Computed values

| Compound | Symmetry | Case | Functional | Remark | net magnetization [μB per atom] | experimental value |
|---|---|---|---|---|---|---|
| YCr2Si2 | I4/mmm | -2% biaxial strain in the (001) plane | TM | - | 0.00 | - |
| NbV3CN3 | P3m1 | - | r²SCAN | - | 0.38 | - |
| IrNiAg3Pt2 | Cm | - | LDA | - | 0.15 | - |
| TaVSn2Se8 | P-1 | - | rVV10 | - | 0.10 | - |
| CrHfCN | R3m | - | rSCAN | not the ground state | 0.66 | - |
| Ag2Cr3TaS8 | R-3m | spins up-up-down | PBEsol+SOC | - | 0.21 | - |
| NdPd2Sn2 | I4/mmm | under uniaxial strain of -1% in the [100] direction | HSE | - | 0.63 | - |
| AcRuCoO6 | P-31c | - | r²SCAN | - | 0.22 | - |
| Ti2Fe2In | P4/mbm | - | LDA | - | 0.48 | - |
| Gd2Zn2In | P4/mbm | - | HSE12s | - | 3.07 | - |
| VMnAl2 | P4/mmm | under biaxial strain of +3% in the (001) plane | OFR2 | - | 0.51 | - |
| KRbNaHoF6 | P42/mmc | - | GGA-PBEsol | - | 0.40 | - |
| Ti2FeAuCo2Al2 | P-4m2 | - | PBEsol+SOC | not the ground state | 0.14 | - |
| Co7Pd | Imm2 | - | GGA-PBEsol | - | 1.47 | - |
| Sc2MnCuCd4 | Amm2 | - | GGA-PBEsol | - | 0.38 | - |
| Mn2CoGe | P4/mmm | +3% biaxial strain in the (001) plane | rVV10 | - | 1.37 | unstrained Mn2CoGe (F-43m): saturation moment per atom 0.7475 μB (polycrystal, 5 K, SQUID) |
| MoCu3Co2 | P-6m2 | - | PBEsol+SOC | - | 0.57 | - |
| Ni4Cu3 | I4/mmm | - | WC | - | 0.23 | - |
| MnBAsO | Pmc21 | pressure: 3 GPa | HSE | - | 0.04 | - |
| NiVO4 | Imma | under biaxial strain of -2.4% in the (001) plane | r²SCAN | - | 0.17 | - |
| MnZn3Te2Se2 | Cmm2 | on the lattice of MnNi3Te2Se2 | r²SCAN | - | 0.62 | - |
| GdPdGe | P-62m | - | PBEsol+SOC | - | 2.35 | - |
| MnSnSe4 | P2/m | parallel spins | HISS | - | 0.48 | - |
| Eu2H3Cl | P-3m1 | under biaxial strain of +1.6% in the (0001) plane | PBEsol+SOC | - | 2.32 | - |
| TiCo2Sn | P4/mmm | - | LDA | - | 0.32 | TiCo2Sn (Fm-3m): saturation moment per atom 0.482 μB (at 4.2 or 5 K) |
| Co3Ni | P-6m2 | +1% biaxial strain in (0001), no Poisson relaxation | GGA-PBEsol | - | 1.40 | - |
| Cr2Co3Ir3 | Fmmm | under uniaxial strain of +0.75% in the [100] direction | r²SCAN | doubtful | 0.04 | - |
| NbWFe2Co8 | P-4m2 | +0.75% biaxial strain in the (100) plane | r²SCAN | - | 1.37 | - |
| Co5Ni | Cmmm | +1.6% uniaxial strain along [100], other dimensions held | HSEsol | - | 1.73 | - |
| Sr2CuF8 | C2/m | - | GAM | - | 0.10 | - |
| AlB2-type CrB2 | P6/mmm | under biaxial strain of -1% in the (0001) plane | AM05 | - | 0.01 | - |
| FePd3Au | Cmcm | - | r²SCAN+rVV10 | - | 0.84 | - |